Simulation summary

| formula | symmetry | system | functional | remark | result | experiment |
|---|---|---|---|---|---|---|
| HfWN2 | P-6 | (10-10) biaxial strain, ε = -1.6% | sX-LDA | - | computed energy gap 0.0 eV | - |
| CrCl3 | Pm-3m | at the lattice parameters of MoCl3 | DFT (LDA) | - | density of states within about 0.2 eV of the Fermi energy 1.377 states/eV per atom; mean magnitude of the group velocity on the Fermi surface 1.578 10⁵ m/s; spin polarization near EF 98.10 %; maximum site-projected spin moment 3.121 μB | unstrained CrCl3 (R-3): ordered moment = 2.86 μB (single crystal, for Cr, 5.5 K, single-crystal neutron diffraction) |
| Cs2CuBrCl6 | I4/mmm | sheared by +1.5% between the [001] and [100] axes | DFT (LDA) | - | computed Eg^dir 0.656 eV | - |
| MnIr2Ge | Fm-3m | - | DFT-HSE06 | - | density of states within about 0.2 eV of the Fermi energy 0.238 states/eV per atom; spin polarization near EF 94.90 %; maximum site-projected spin moment 4.086 μB | - |
| N2S7 | P-1 | - | SG4 | - | mh* (harmonic average over directions) 1.287 mₑ | - |
| Hg7O3Cl2 | Pbcm | -1% biaxial strain in the (001) plane | DFT-HSE06 | - | maximum distance from O to its first-shell neighbors 2.349 Å; (001) out-of-plane strain 1.642 % | - |
| ordered In0.5Al0.5Te | Cm | uniaxial [100] strain of +3%, laterally clamped | DFT-HSE06 | - | avg. NN distance rNN 2.784 Å; smallest first-neighbour distance of indium 3.259 Å; maximum distance from In to its first-shell neighbors 4.252 Å | - |
| MnPdNi6 | P-6m2 | - | optB88-vdW | - | density of states within about 0.2 eV of the Fermi energy 1.386 states/eV per atom; spin polarization near EF -65.94 %; maximum site-projected spin moment 3.298 μB | - |
| C10H2Br2O2S2 | C2/c | - | DD-r²SCANH | - | computed Eg^dir 2.362 eV | - |
| AlBP2 | R3m | - | DFT-r2SCAN | - | θD from the mean sound velocity 702.3 K | - |
| Cs4CrS4 | I-42m | - | DFT-PBEsol | - | volume per atom 35 Å^3/atom | - |
| Y2Se3 | P-3m1 | - | DFT-HSE06 | - | computed energy gap 1.8 eV | - |
| GdCoAl4 | Cmcm | - | DFT-PBEsol | - | density of states within about 0.4 eV of the Fermi energy 0.433 states/eV per atom; spin polarization near EF -9.56 %; maximum site-projected spin moment 6.802 μB | - |
| Ta3TiC2Ge2 | P3m1 | - | r²SCAN+SOC | - | E_form -0.7 eV/atom | - |
| Co6IrPt | P4/mmm | - | TM | - | density of states within about 0.2 eV of the Fermi energy 1.156 states/eV per atom; spin polarization near EF -63.64 %; maximum site-projected spin moment 1.907 μB | - |
| NaAlSiTe4 | I-4 | - | DFT-HSE06 | - | E_form -0.5 eV/atom | - |
| Sc4GaC2Pb | P-6m2 | - | DFT-HSE06 | - | bulk elastic modulus 96 GPa | - |
| MgCd2Te3 | C2 | sheared by +1.5% between the [100] and [010] axes | DFT-PBEsol | doubtful | mh* (harmonic average over directions) 0.370 mₑ | - |
| Zr2Ta2NbRu | C2/m | - | LDA (VWN) | - | density of states within about 0.2 eV of the Fermi energy 0.823 states/eV per atom | - |
| Cd3Hg3Se5Te | P3m1 | - | DFT-PBEsol | - | bulk elastic modulus 50 GPa | - |
| langasite-type Ca3Al3Si2TaO14 | - | - | r²SCAN-L | doubtful | mh* (harmonic average over directions) 3.129 mₑ | - |
| Ba4Rh2AgAuN2 | I4/mmm | - | DFT-r2SCAN | - | volume per atom 25 Å^3/atom | - |
| Hf3Rh4Ni | P4/mmm | - | PET-OMat-S (machine-learned potential) | - | second-order elastic constant C44 72.78 GPa; Poisson's ratio from the Hill-averaged bulk and shear moduli 0.371; longitudinal acoustic velocity (polycrystalline average) 4.367 km s⁻¹; polycrystalline transverse sound velocity 1.978 km s⁻¹; θD from the mean sound velocity 262.6 K | - |
| PbNi2Br6 | P-31m | - | SCAN | doubtful | electron effective mass m* 1.97 mₑ | - |